Calculated properties

Formula & Symmetry & System & Theory & Remark & Result & lab value \\
\hline
Au₃Ag₂In & P6̄m2 & - & PET-OMat-S (machine-learned potential) & - & compression modulus 91 GPa & - \\
NbV4W & F-43m & - & DFT (r2SCAN) & without LO-TO splitting & highest-frequency Γ mode without LO–TO splitting 412 cm⁻¹ & - \\
A-type Y2O3 & P-3m1 & - & HSE06+BSE & - & refractive index at 589 nm including excitonic effects 2.171 & Y2O3 (Ia-3): refractive index 1.92 (at 589 nm) \\
BaSrMg₄Cu₄ & Cmmm & - & revTPSS & - & average DOS within approximately ±0.4 eV of the Fermi level 0.563 states/eV per atom & - \\
CsS & P6̄m2 & - & DFT-PBEsol & without LO-TO splitting & highest-frequency Γ mode without LO–TO splitting 454 cm⁻¹ & - \\
BeP & C2/m & - & PET-OMat-S+D3(BJ) (machine-learned potential) & - & average lattice thermal conductivity at room temperature 43.94 W/mK; directionally averaged lattice thermal conductivity at room temperature without isotope scattering 43.94 W/mK & - \\
NbAl & Cmcm & - & r2SCAN+SOC & - & heat of formation -0.32 eV/atom & - \\
In₇P₂As₃Sb₂ & R3m & under uniaxial strain of -1.5% in the [11̄00] direction & hybrid DFT (HSE06) & - & mean atomic volume 29.2 A^3/atom & - \\
Cu₅InGe & P4/mmm & - & DFT-PBEsol & - & C33 154.6 GPa; C44 54.78 GPa; polycrystalline Poisson's ratio ν (Hill average) 0.371; longitudinal wave velocity of the polycrystalline aggregate 4.503 km/s; transverse acoustic velocity v_T in polycrystalline form 2.040 km/s; Θ_D (elastic) 284.0 K & - \\
Sr₂Pd₂Ag & Immm & - & DFT (r2SCAN) & without LO-TO splitting & highest-frequency Γ mode without LO–TO splitting 158 cm⁻¹ & - \\
AuCuAl₂O₄ & P6̄m2 & - & DFT-PBEsol & - & mean atomic volume 10.5 A^3/atom & - \\
Na₂LiP & P6₃/mmc & - & WC & doubtful: it includes the strain energy of another functional's geometry & heat of formation -0.46 eV/atom & - \\
BaAsH & P2₁/m & - & PBEsol+SOC & - & Θ_D (elastic) 220.9 K & - \\
Ca₂NI & P6₃/mmc & - & DFT (r2SCAN) & - & a-axis lattice constant 3.804 angstrom; c-axis length 14.52 angstrom; density ρ 4.035 g/cm3; nearest-neighbor distance averaged over all atoms 2.694 angstrom; shortest Ca nearest-neighbour distance 2.499 angstrom; longest Ca–X distance (X = first-shell neighbor) 2.499 angstrom & - \\
TiIrRuCu & Pmmm & - & DFT (LDA) & - & heat of formation -0.37 eV/atom & - \\
Mg3Zn2S3Se2 & R3m & -2.25% uniaxial strain along [1-100], other dimensions held & hybrid DFT (HSE06) & - & calculated minimum direct band gap 3.173 eV & - \\
Ag2CdSiS4 & Pmn21 & +0.8% biaxial strain in the (010) plane & r2SCAN+D4 & - & calculated band gap 1.54 eV & unstrained Ag2CdSiS4 (Pmn21): band gap 2.56 eV (powder, diffuse reflectance) \\
CaCu2SiSe4 & I-42m & - & DFT (r2SCAN) & - & direction-averaged hole mass m_h (harmonic mean) 0.733 mₑ & - \\
HfNb₂TaC₄ & Pmm2 & - & PET-OMat-S (machine-learned potential) & - & heat of formation -0.69 eV/atom & - \\
MgScIrSi & F4̄3m & - & DFT (r2SCAN) & - & heat of formation -0.65 eV/atom & - \\
TiSnPtS₆ & P3m1 & - & DFT (LDA) & - & calculated minimum direct band gap 0.412 eV & - \\
TiPdAu & I4mm & (110) biaxial strain, ε = -0.5% & SCAN & - & average DOS within approximately ±0.2 eV of the Fermi level 0.421 states/eV per atom; average band velocity magnitude at E_F 4.314 10⁵ m/s; E_strained − E_unstrained 0.917 meV/atom; average in-plane stress (tensile positive) -2.050 GPa & - \\
MnFe₂Co₃ & P4/mmm & (110) biaxial strain, ε = +1.2% & MACE-MPA-0 (machine-learned potential) & - & minimum optical phonon frequency ω_min at the Γ point (imaginary modes negative) 136.1 cm⁻¹ & - \\
cubic Laves phase NbCr₂ & - & (001) biaxial strain, ε = +0.5% & DFT (r2SCAN) & - & density ρ 7.889 g/cm3; nearest-neighbor distance averaged over all atoms 2.579 angstrom; shortest Cr nearest-neighbour distance 2.442 angstrom; longest Cr–X distance (X = first-shell neighbor) 2.457 angstrom; perpendicular strain ε_⊥ along the (001) normal -0.686 % & unstrained NbCr2 (C15, Fd-3m): density 7.7 g/cm³ (298 K) \\
MgCd₂O₃ & Immm & constrained to the MgZn₂O₃ lattice & DFT (r2SCAN) & - & calculated minimum direct band gap 2.448 eV & - \\
Ti₆Cu₂RuZn₃ & Cmmm & - & DFT-PBEsol & - & mean atomic volume 14.5 A^3/atom & - \\
K₂Li₂ZrTe₄ & C222 & - & DFT-PBEsol & - & electron effective mass m* 0.96 mₑ & - \\
SrTiP₂O₈ & C2/m & - & HSE06+BSE & - & binding energy of the lowest Q = 0 exciton 1.169 eV; excitation energy of the lowest-lying bright excitonic state 3.394 eV; refractive index at 589 nm including excitonic effects 1.975 & - \\
CaAu₂GeS₄ & I222 & constrained to the CaAg₂GeS₄ lattice & PET-OMat-S (machine-learned potential) & without LO-TO splitting & highest-frequency Γ mode without LO–TO splitting 355 cm⁻¹ & - \\
SrYAgSe₃ & Cmcm & constrained to the SrLaAgSe₃ lattice & DFT (LDA) & - & calculated minimum direct band gap 1.557 eV & - \\
ZrSnTe4 & I-4 & - & DFT-PBEsol & - & heat of formation -0.22 eV/atom & - \\
CaZrZnGa & F4̄3m & - & DFT-PBEsol & doubtful: two programs disagree under PBEsol & dimensionless electron–phonon coupling λ_el-ph 0.758 & - \\